First-principles data

When MgSc2Hf (P4/mmm, No. 123) is calculated with DFT-LDA, the volume per atom is 22 Å3/atom.

We ran r2SCAN+SOC on Cu2HgIn2Se5 (Cm, No. 8) and found that its volume per atom is 25 Å3/atom.

We ran GGA-PBEsol on Co3AlGa2 (P-3m1, No. 164) and found that its volume per atom is 11 Å3/atom.

We ran GGA-PBEsol on Nb3TiC2Ge2 (P3m1, No. 156) and found that its volume per atom is 14 Å3/atom.

When Sr2BN2H (R-3m, No. 166) is calculated with r²SCAN, the volume per atom is 19 Å3/atom.

Experimentally, SiO2 (P3221) has a volume of 12.56 Å³/atom (diffraction). When α-quartz silicon dioxide (P3221, No. 154) is calculated with rigid-ion Morse (force field), the volume per atom is 13 Å3/atom.

When ordered Mg0.75Cd0.25O (Pmmm, No. 47) (-0.75% uniaxial strain along [100]) is calculated with HSE, the volume per atom is 10 Å3/atom.

We ran mBEEF on ordered Sc0.25Ga0.25Al0.5N (Cmmm, No. 65) and found that its volume per atom is 9 Å3/atom.